Calculations on ordered Si3.5Ge0.5C3 [No. 160] (under 2 GPa) with rev-vdW-DF2 yield a mean atomic volume of 11.8 Å³ per atom.

Calculations on B2 MnV (-1% (001) biaxial strain) with PBEsol yield a mean atomic volume of 11.2 Å³ per atom. When unstrained MnV (Pm-3m) is measured, the volume is 12.19 Å³/atom (diffraction).

Calculations on K2NiF4-type O4Sr2Zr with r²SCAN yield a harmonic mean of the directional hole effective masses of 1.516 m_0.

Calculations on N7Sc4Y3 [No. 8] (-1% (001) biaxial strain) with r²SCAN yield a unit cell dimension a of 14.31 angstrom, a b-axis lattice constant of 3.278 angstrom, a length of lattice vector c of 8.147 angstrom, a D_calc of 5.097 g/cc, a mean distance to the closest neighbouring atom of 2.263 angstrom and a minimum first-shell coordination distance d_min of Y of 2.279 angstrom.

Calculations on LiNbS3 [R3c] (-3% biaxial strain in the (0001) plane) with r²SCAN yield an effective mass of electrons of 0.88 m_0.

Calculations on InS [Pnnm] with r²SCAN yield a mean atomic volume of 24.9 Å³ per atom. Measurements on InS (Pnnm) find a volume of 23.29 Å³/atom (diffraction).

Calculations on Y3CoGa10 [Pmmm] with PBE yield an E_f of -0.49 eV per atom.

With PBEsol+D3(BJ), we obtain for silver selenide [No. 224] (under 1.5 GPa) a mean atomic volume of 27.3 Å³ per atom. In experiments on Ag2Se (P212121) at ambient pressure, the volume is 19.80 Å³/atom (diffraction).

Calculations on SiO2 [P6222] with PBE0@PBE yield a theoretical bandgap energy of 8.29 eV. Experiment gives SiO2 (quartz, P3121) a band gap of 9.0 eV (approximate).

With PET-OMat-S (machine-learned potential), we obtain for BaF4Pd [No. 140] (-2.25% (110) biaxial strain) a strain energy per atom of 4.810 meV atom⁻¹ and a mean biaxial stress (tension positive) of -1.964 GPa.

Calculations on manganese dioxide [No. 102] (under 12 GPa) with r2SCAN+rVV10 yield a magnetic moment of 0.00 μB per atom.

Calculations on Al2Ga6NP7 [No. 6] with rSCAN yield an effective mass of electrons of 0.20 m_0.

Calculations on δ-tungsten mononitride with PET-MAD-S 1.6 (machine-learned potential) yield a mean atomic volume of 10.1 Å³ per atom. When WN (P-6m2) is measured, the volume is 10.23 Å³/atom (diffraction).

Calculations on AlInO6Sc2 [No. 146] (+0.5% (0001) biaxial strain) with LDA yield a mean atomic volume of 10.7 Å³ per atom.

With LDA, we obtain for germanium monosulfide [No. 160] a stiffness matrix element C44 of 60.81 GPa, a Poisson's ratio (Voigt–Reuss–Hill average) of 0.208, a polycrystalline longitudinal sound velocity of 4.983 km/s, a polycrystalline shear wave velocity of 3.025 km/s and a Θ_D (elastic) of 373.8 K.

Calculations on S4Se2Sn2Ti [No. 164] with LDA yield a theoretical bandgap energy of 0.17 eV.

With LDA, we obtain for LaZn [No. 221] a mean atomic volume of 24.8 Å³ per atom. Experimentally, it has a volume of 26.37 Å³/atom (diffraction).

Calculations on Fe2CoNi [P4mm] (+4.5% uniaxial strain along [110]) with PBEsol yield a unit cell dimension a of 2.953 angstrom, a length of lattice vector c of 15.44 angstrom, a D_calc of 8.488 g/cc, a mean distance to the closest neighbouring atom of 2.413 angstrom, a minimum first-shell coordination distance d_min of Fe of 2.400 angstrom and a maximum first-shell Fe–neighbour separation r_max of 2.953 angstrom.

With PBEsol, we obtain for Cl3Na2P3Ta2 [No. 38] a density of states N(E) averaged over approximately E_F ± 0.2 eV of 0.420 states/eV per atom.

With rSCAN, we obtain for O6SSr3 [No. 63] (under 2 GPa) a theoretical bandgap energy of 2.25 eV.

With WC, we obtain for rock-salt aluminum antimonide [No. 225] an E_f of 0.01 eV per atom. Experiment gives AlSb (F-43m) a formation enthalpy of -50.4 kJ/mol (298 K).

Calculations on Sr3Nb2HfO9 [P-3m1] with WC yield a density of states N(E) averaged over approximately E_F ± 0.4 eV of 0.226 states/eV per atom.

With SevenNet-l3i5 (machine-learned potential), we obtain for a two-dimensional (2D) nanosheet of chromium(III) chloride (under an in-plane biaxial strain of -1.5%) a strain energy per atom of 2.820 meV atom⁻¹ and a mean in-plane stress (σ_xx + σ_yy)/2 (negative in compression) of -0.773 N/m.

With PBEsol, we obtain for HgMn4Pb [No. 187] (remark: not the ground state) an E_f of 0.50 eV per atom.